DFT results

Formula, Space group, Case, lab value, Theory, Remark, Result
ScSbSeTe2, -, nanosheet, -, PBE, -, ionization energy 5.22 eV
InGa2B2P5, "I-4m2, tetragonal", "(100) slab, 7.2 Å thick film", -, LAK, -, workfunction 4.91 eV
rock-salt PbTe, Fm-3m, "Bi substituting for Te, 1 in 16", -, SevenNet-l3i5 (machine-learned potential), -, substitution energy 1.02 eV
AlAsO4, P3121, -, -, PBE, doubtful, hole conductivity effective mass (directional harmonic mean) 3.899 m_e
TlSbPBr, "R3m, rhombohedral", "neutral thallium antisite on the antimony site, 28 atoms/cell", -, PBEsol, -, "near-Fermi-level density of states (DOS, window half-width ≈ 0.4 eV) 0.177 states/eV per atom"
KTlO, "C2/m, monoclinic", -, -, r2SCAN, -, static k value 9.6
ZrTaC2, "R-3m, rhombohedral", "neutral zirconium antisite on the tantalum site, 28 atoms/cell", -, LDA, -, "near-Fermi-level density of states (DOS, window half-width ≈ 0.4 eV) 0.273 states/eV per atom"
ZnInAlO4, "Imma, orthorhombic", "neutral indium vacancy, 28 atoms/cell", -, PBEsol, -, calculated width of the largest electronic gap close to E_F 2.010 eV; calculated electronic gap between occupied and empty levels 0.000 eV
AlN, Fm-3m, "(001) surface, 8.1 Å film", "AlN (F-43m): smallest direct gap = 5.93 eV (film, spectroscopic ellipsometry)", r2SCAN, -, calculated minimum vertical band gap 3.807 eV
AlGa3P4, "P-42m, tetragonal", "arsenic replacing phosphorus, +2.4% biaxial strain in the (001) plane, 1/16 doping", -, WC, -, calculated width of the largest electronic gap close to E_F 1.163 eV; calculated electronic gap between occupied and empty levels 1.163 eV
TaNbN, P31m, "F substituting for N (site 2 of 2), 1 in 9", -, PBEsol, -, substitution energy 3.07 eV
MoSeTe, "P-6m2, hexagonal", -, -, rev-vdW-DF2, -, unit cell dimension a 3.418 Å; lattice parameter c 27.14 Å
TiNbCo6, "P4/mmm, tetragonal", -, -, RPBE, -, "near-Fermi-level density of states (DOS, window half-width ≈ 0.4 eV) 1.321 states/eV per atom"
HfMo2Nb2C5, "Imm2, orthorhombic", -, -, PW91, -, formation energy per atom -0.45 eV atom⁻¹
SnPtSe4, -, sheet, -, PBE, -, ionization energy 5.42 eV
wulfenite (PbMoO4), I41/a, "(001) surface, 9.0 Å film", -, HSE06@PBE, -, ionization energy 7.64 eV
HfZrMo2W2, "Imm2, orthorhombic", -, -, r2SCAN, doubtful: it includes the strain energy of another functional's geometry, mixing energy relative to HfZrW4 and HfZrMo4 in the F-43m structure 5.535 meV/atom
cesium nickel chloride, "P6_3/mmc, hexagonal", "(11-20) slab, 14.2 Å thick film", -, r2SCAN, doubtful: it includes the strain energy of another functional's geometry, specific surface energy 0.22 J/m2
strontium monosilicide, "Cmcm, orthorhombic", "(100) slab, 4.7 Å thick film", -, LDA, -, workfunction 2.84 eV
Si2CGe, "Cm, monoclinic", "(010) slab, 5.2 Å thick film", -, LDA, -, workfunction 5.14 eV
K4NaCuSb2, "R-3m, rhombohedral", -, -, SevenNet-0 (machine-learned potential), -, formation energy per atom -0.33 eV atom⁻¹
iron, "Fm-3m, cubic", "(111) slab, 5.9 Å thick film", -, r2SCAN, doubtful, "near-Fermi-level density of states (DOS, window half-width ≈ 0.2 eV) 1.532 states/eV per atom"
LaHg, "P4/mmm, tetragonal", "cadmium replacing mercury, doped with 25% cadmium and biaxially strained by +3% in the (001) plane", -, AM05, -, "near-Fermi-level density of states (DOS, window half-width ≈ 0.4 eV) 1.094 states/eV per atom"
lanthanum monoxide, "Fm-3m, cubic", "(110) slab, 9.0 Å thick film", -, PBE, doubtful: it includes the strain energy of another functional's geometry, specific surface energy 1.24 J/m2